Q: What does HSE06+D3 give for Cd3Te2S [Cc]?
A: The average volume per atom is 30 Å³ per atom.

Q: What does PBEsol give for orthorhombic Cu5Sn2 [Cmcm]?
A: The average volume per atom is 15 Å³ per atom.

Q: What does r2SCAN+rVV10 give for tetragonal In2TeSe2 [I4_1md]?
A: The average volume per atom is 34 Å³ per atom.

Task: estimate the r2SCAN result for rhombohedral K2Ba2O3 [R-3m].
Answer: average volume per atom 21 Å³ per atom

Q: What does rev-vdW-DF2 give for rhombohedral NaCu4Sb2 [R-3m]?
A: The average volume per atom is 19 Å³ per atom.

Q: What does r2SCAN give for monoclinic In5As3S3 [Cm]?
A: The average volume per atom is 28 Å³ per atom.

Task: estimate the r2SCAN+U result for LaCrO3 [Pnma].
Answer: average volume per atom 12 Å³ per atom
As measured, LaCrO3 (Pnma) has a volume of 11.71 Å³/atom (diffraction).

Task: estimate the r2SCAN+U result for monoclinic Mn2Cr3O12 [P2_1/c].
Answer: average volume per atom 14 Å³ per atom